{"formula": "K2Te", "sg": "Fm-3m", "case": "+2% biaxial strain in the (001) plane", "xc": "GW (G₀W₀@PBEsol)", "theoretical band gap [eV]": 3.57}
{"formula": "xenotime-type ScPO4", "xc": "rev-vdW-DF2", "theoretical band gap [eV]": 4.61, "lab value": "optical gap 7.5 eV (powder, exciton peak in VUV luminescence excitation spectrum)"}
{"formula": "TiPbO3", "sg": "P4mm, No. 99", "case": "+0.75% biaxial strain parallel to (001)", "xc": "GW (G₀W₀@PBEsol)", "theoretical band gap [eV]": 3.44}
{"formula": "Al3AsSb2", "sg": "P3m1, No. 156", "case": "-1.5% [0001] uniaxial strain", "xc": "PBEsol", "theoretical band gap [eV]": 0.41}
{"formula": "MgGeAs2", "sg": "I-42d, No. 122", "xc": "HSE06@PBE", "theoretical band gap [eV]": 1.39}
{"formula": "rock-salt LiCl", "sg": "Fm-3m, No. 225", "xc": "HSE06", "theoretical band gap [eV]": 7.98, "lab value": "band gap 9.4 eV (rock salt, mostly low-temperature values)"}
{"formula": "Al2GaP3", "sg": "I-4m2, No. 119", "case": "+1.6% [001] uniaxial strain", "xc": "GW (G₀W₀@PBE)", "remark": "doubtful: the k-mesh, or the interpolation on it, may be too coarse", "theoretical band gap [eV]": 2.23}
{"formula": "CdMgSe2", "sg": "P3m1, No. 156", "xc": "HSE06@PBE", "theoretical band gap [eV]": 2.24}
{"formula": "galena (PbS)", "case": "pressure: 3 GPa", "xc": "r2SCAN", "theoretical band gap [eV]": 0.52, "lab value": "PbS (NaCl type, Fm-3m) at ambient pressure: band gap 0.42 eV"}
{"formula": "antifluorite Na2O", "xc": "revPBE", "theoretical band gap [eV]": 2.15}
{"formula": "Zn2CdSSe2", "sg": "I-4m2, No. 119", "xc": "HSE06@PBE", "theoretical band gap [eV]": 2.10}
{"formula": "AlGa2Sb3", "sg": "Imm2, No. 44", "xc": "PBEsol", "theoretical band gap [eV]": 0.45}
{"formula": "M'-YTaO4", "sg": "P2/c", "xc": "HSEsol", "theoretical band gap [eV]": 5.52, "lab value": "optical gap 5.1 eV (at an unstated temperature, from absorption and luminescence, on a powder)"}
{"formula": "SiC", "sg": "P3m1", "case": "at 2.5 GPa", "xc": "HSE06", "theoretical band gap [eV]": 2.68, "lab value": "SiC (4H, P63mc) at ambient pressure: band gap 3.27 eV (indirect, exciton gap)"}
{"formula": "body-centered tetragonal In", "case": "pressure: 1.5 GPa", "xc": "PBEsol", "theoretical band gap [eV]": 0.00, "lab value": "In (I4/mmm) at ambient pressure: band gap 0 eV (a metal, no gap)"}
{"formula": "zinc-blende BeSe", "sg": "F-43m", "xc": "HSE06@PBE", "theoretical band gap [eV]": 3.43, "lab value": "band gap 4.3 eV (adamantine, 300 K)"}